DFT results

We ran DFT (r2SCAN) on SrPtTe (I41md, tetragonal) (remark: doubtful: two programs disagree under PBEsol) and found that its lattice constant c is 15.98 Å.

When PdAl2 (P-62m) is calculated with PET-OMAD-S (machine-learned potential), the volume is 15 Å³/atom.

When RaSrSeTe (R3m) is calculated with DFT (PBEsol), the static dielectric constant is 13.

We ran LAK on Al2TeSSe (Cc, monoclinic) (remark: doubtful: it includes the strain energy of another functional's geometry) and found that its formation energy is -0.9 eV/atom.

When HfAuLi2 (F-43m) (on the lattice of HfAuZn2) is calculated with DFT (PBEsol), the density of states within about 0.2 eV of the Fermi level is 1.233 states/eV per atom and the mean Fermi velocity is 1.431 10⁵ m/s.

We ran DFT (PBEsol) on YScNb2O8 (P2) (remark: doubtful) and found that its mean electron effective mass is 2.76 m_e.

When ReB2 (R-3m) (-1.6% biaxial strain in the (10-10) plane) is calculated with DFT (r2SCAN), the volume is 9 Å³/atom. Experimentally, unstrained ReB2 (P63/mmc) has a volume of 9.08 Å³/atom (diffraction).

We ran SCAN+rVV10 on HfPtSe2Te2 (Cm, monoclinic) and found that its volume is 26 Å³/atom.

When In4Sb3P (Cm) (+2% uniaxial strain along [001]) is calculated with SevenNet-l3i5 (machine-learned potential) (remark: without LO-TO splitting), the highest zone-center phonon frequency is 281 cm-1.

We ran rVV10 on antimonselite (antimony triselenide) and found that its volume is 29 Å³/atom. In experiments on it, the volume is 27.09 Å³/atom (diffraction).

We ran MS2 on TiIr (Cmmm, orthorhombic) ((001)-plane biaxial strain: +1.5%, cell clamped out of plane) and found that its density of states within about 0.2 eV of the Fermi level is 0.655 states/eV per atom and its mean Fermi velocity is 3.491 10⁵ m/s.

When AgAlO2 (silver aluminum oxide) (P63/mmc, hexagonal) (+1.5% equibiaxial strain in (11-20)) is calculated with r2SCAN+D3(BJ), the lowest optical phonon at the zone centre (negative if imaginary) is 53.25 cm⁻¹, the mean electronic relative permittivity is 5.358 and the long-wavelength refractive index (mean over directions) is 2.315.

We ran r2SCAN+D3(BJ)-ATM on TiSi3C4 (Pmm2, orthorhombic) (remark: without LO-TO splitting) and found that its highest zone-center phonon frequency is 851 cm-1.

We ran DFT (PBEsol) on TaW2Ti (Imm2, orthorhombic) (remark: without LO-TO splitting) and found that its highest zone-center phonon frequency is 265 cm-1.

When Ca3BPO3 (P63/mmc, hexagonal) is calculated with r2SCAN+D4 (remark: doubtful), the hole mass (harmonic mean over directions) is 1.528 m_e.

When Al2BPAs2 (P3m1, trigonal) (external pressure of 9 GPa) is calculated with DFT (PBEsol), the lowest optical phonon at the zone centre (negative if imaginary) is 43.00 cm⁻¹, the mean lattice thermal conductivity at 300 K is 13.24 W/(m K), the lattice thermal conductivity across the c axis at 300 K is 15.64 W/(m K), the lattice thermal conductivity along the c axis at 300 K is 8.427 W/(m K) and the mean lattice thermal conductivity at 300 K with a single isotope of each element is 13.29 W/(m K).